DFT results

Formula, Symmetry, Case, Functional, Result, expt.
CrPI, -, "atomically thin sheet, 180°-twisted bilayer with P in the hollow position", rev-vdW-DF2, a 3.556 Å; mean nearest-neighbour distance 2.501 Å; z_max − z_min of the atomic positions 9.009 Å; centre-to-centre interlayer spacing 5.941 Å, -
PtNiSe2, -, "sheet, two layers, turned 180°, Se over Ni", PBE+D3(BJ), a 3.637 Å; mean nearest-neighbour distance 2.372 Å; z_max − z_min of the atomic positions 10.06 Å; centre-to-centre interlayer spacing 6.388 Å, -
SnSeTe, -, "atomically thin sheet, bilayer, 180° twist, Te on top of Te", PBE+D3(BJ), a 3.976 Å; mean nearest-neighbour distance 2.833 Å; z_max − z_min of the atomic positions 9.369 Å; centre-to-centre interlayer spacing 5.981 Å, -
tantalum diarsenide, No. 139, -, DFT (PBE), a 3.438 Å; unit-cell parameter c 8.609 Å; theoretical density 10.80 g/cm^3; mean nearest-neighbour distance 2.783 Å; average distance from As to its 10 nearest neighbors 2.838 Å, "TaAs2 (NbAs2 type, C2/m): density = 10.34 g/cm³ (X-ray density, X-ray diffraction)"
chalcopyrite-type zinc germanium phosphide, -, -, r2SCAN meta-GGA, a 5.447 Å; unit-cell parameter c 10.73 Å; theoretical density 4.172 g/cm^3; mean nearest-neighbour distance 2.340 Å; average distance from P to its 4 nearest neighbors 2.347 Å, "a = 5.46 Å (chalcopyrite, X-ray diffraction), density = 4.17 g/cm³ (chalcopyrite)"
Cr2S2Se, -, "atomically thin sheet, bilayer, parallel stacking, S over S", PBE+D3(BJ), a 3.405 Å; mean nearest-neighbour distance 2.247 Å; z_max − z_min of the atomic positions 16.66 Å; centre-to-centre interlayer spacing 9.943 Å, -
GaSe, -, "sheet, two layers, turned 180°, Se over Se", PBE+D3(BJ), a 3.773 Å; mean nearest-neighbour distance 2.468 Å; z_max − z_min of the atomic positions 13.45 Å; centre-to-centre interlayer spacing 8.609 Å, -
Al2PbGeI2, -, "atomically thin sheet, bilayer, 0° twist, I atop Al", PBE+D3(BJ), a 3.999 Å; mean nearest-neighbour distance 2.828 Å; z_max − z_min of the atomic positions 20.66 Å; centre-to-centre interlayer spacing 12.02 Å, -
BiRuO3, No. 161, -, DFT (PBEsol), a 5.735 Å; unit-cell parameter c 12.41 Å; theoretical density 10.09 g/cm^3; mean nearest-neighbour distance 2.098 Å; average distance from Ru to its 6 nearest neighbors 2.043 Å, -
NbSSe, -, "atomically thin sheet, double layer, interlayer rotation 180°, Se at the S top site", PBE+D3(BJ), a 3.365 Å; mean nearest-neighbour distance 2.508 Å; z_max − z_min of the atomic positions 9.818 Å; centre-to-centre interlayer spacing 6.571 Å, -
silicon diselenide, No. 72, -, PBE+D3(BJ), a 5.849 Å; unit-cell parameter b 9.427 Å; unit-cell parameter c 5.840 Å; theoretical density 3.837 g/cm^3; mean nearest-neighbour distance 2.298 Å; average distance from Se to its 2 nearest neighbors 2.298 Å, "a = 6.003 Å (quoted from Pearson's Handbook, on the paper's own axes), density = 3.65 g/cm³"
vanadium ditelluride, -, "atomically thin sheet, 2L, θ = 180°, Te aligned over a deeper Te atom", PBE+D3(BJ), a 3.519 Å; mean nearest-neighbour distance 2.678 Å; z_max − z_min of the atomic positions 10.14 Å; centre-to-centre interlayer spacing 6.636 Å, -
palladium, -, -, DFT (PBE), a 3.941 Å; theoretical density 11.54 g/cm^3; mean nearest-neighbour distance 2.787 Å; average distance from Pd to its 12 nearest neighbors 2.787 Å, "a = 3.891 Å (fcc, powder, 298 K, X-ray diffraction), density = 12.03 g/cm³ (293 K)"
HfTaN2, P-6m2, -, DFT (PBE), a 3.043 Å; unit-cell parameter c 5.573 Å; theoretical density 14.40 g/cm^3; mean nearest-neighbour distance 2.228 Å; average distance from Hf to its 6 nearest neighbors 2.271 Å, -
TiTaN, No. 65, -, DFT (PBE), a 7.009 Å; unit-cell parameter b 7.248 Å; unit-cell parameter c 3.073 Å; theoretical density 10.33 g/cm^3; mean nearest-neighbour distance 2.083 Å; average distance from N to its 6 nearest neighbors 2.117 Å, -
cobalt dioxide, -, atomically thin sheet, r2SCAN+D3(BJ), a 2.777 Å; mean nearest-neighbour distance 1.857 Å; z_max − z_min of the atomic positions 1.873 Å, -